Computed values

compound	symmetry	system	method	remark	volume [Å3/atom]	measured
trigonal AlGaP$_{2}$	P3m1, trigonal	-2% uniaxial strain along [0001]	GFN1-xTB (tight binding)	-	22	-
D022 Al$_{3}$V	-	-	PBEsol	-	14	-
zinc-blende CdTe	F-43m	+1.5% biaxial strain in the (001) plane	PBEsol	-	35	unstrained CdTe (F-43m): volume 34.01 Å³/atom (diffraction)
Sc2AlN3	P-3m1	-	LDA	-	10	-
hcp Zn	-	-	PET-MAD-S 1.6 (machine-learned potential)	doubtful: it relaxed to a cell whose proportions differ from the given one's by over 8%	15	volume 15.21 Å³/atom (diffraction)
tetragonal InN$_{2}$Sc	P4/mmm, tetragonal	-1% biaxial strain in the (001) plane	PET-OMat-S (machine-learned potential)	-	12	-
β-Sn	-	-	CHGNet 0.3.0 (machine-learned potential)	-	30	volume 27.05 Å³/atom (diffraction)
yuanjiangite (AuSn)	-	-	r2SCAN	-	23	volume 22.35 Å³/atom (diffraction)
zinc-blende InAs	F-43m	at 4.5 GPa	PBEsol	-	26	InAs (F-43m) at ambient pressure: volume 27.79 Å³/atom (diffraction)
wurtzite BP	P63mc	at 1.5 GPa	PET-OMat-S+D3(BJ) (machine-learned potential)	-	11	BP (F-43m) at ambient pressure: volume 11.77 Å³/atom (diffraction)
cubic AsNaZn	F$\bar{4}$3m, cubic	-	LAK	-	21	-
cubic Ba$_{3}$SrTe$_{4}$	Pm$\bar{3}$m, cubic	-	LDA	-	39	-
hcp Cd	-	-	PBE	-	23	volume 21.59 Å³/atom (diffraction)
TaW2	I4/mmm	-	EAM (force field)	-	16	-
cubic NbW$_{3}$	Pm$\bar{3}$m, cubic	-	PBE	-	17	-
cubic Hf	Fm$\bar{3}$m, cubic	-	r2SCAN	-	23	Hf (P63/mmc): volume 22.35 Å³/atom (diffraction)